DFT results

* trigonal MgZnO₂ [P3m1], neutral Mg_Zn, cell size N_atoms = 36: PBE+D3(BJ) computed largest E_g near the Fermi energy 2.105 eV, computed occupied-unoccupied gap 2.105 eV [measured: MgZnO2 (alloy, P63mc): band gap = 4.5 eV (film)]
* trigonal InAl₂Sb₂As [P3m1]: hybrid DFT (HSE06) computed largest E_g near the Fermi energy 1.028 eV, computed occupied-unoccupied gap 1.028 eV
* cubic strontium difluoride, Na_Sr, 1 in every 8 substituted: hybrid DFT (HSE06) computed largest E_g near the Fermi energy 8.285 eV, total magnetization of the cell 1 μB, largest single-site spin moment (m_max) 0.110 μB
* rhombohedral Al₅P₂As₃ [R3m]: r²SCAN0 computed largest E_g near the Fermi energy 2.901 eV, computed occupied-unoccupied gap 2.901 eV
* trigonal GeSi₁₁ [P3m1], neutral Si_Ge, cell size N_atoms = 48: HSEsol computed largest E_g near the Fermi energy 0.906 eV, computed occupied-unoccupied gap 0.906 eV
* MgMnTi2O6 [R3], Sc substituting for Ti (site 2 of 2), 1 in 8: DFT-PBE computed largest E_g near the Fermi energy 1.093 eV, computed occupied-unoccupied gap 0.000 eV
* trigonal CdZn₃S₄ [P3m1]: HSE06@PBE computed largest E_g near the Fermi energy 2.510 eV, computed occupied-unoccupied gap 2.510 eV [measured: Cd0.25Zn0.75S (alloy, P63mc): band gap = 3.2 eV (film, optical absorption)]
* LiH [Fm-3m], Co substituting for Li, 1 in 27: PBEsol0 computed largest E_g near the Fermi energy 2.895 eV, computed occupied-unoccupied gap 2.895 eV, total magnetization of the cell 2 μB, largest single-site spin moment (m_max) 1.716 μB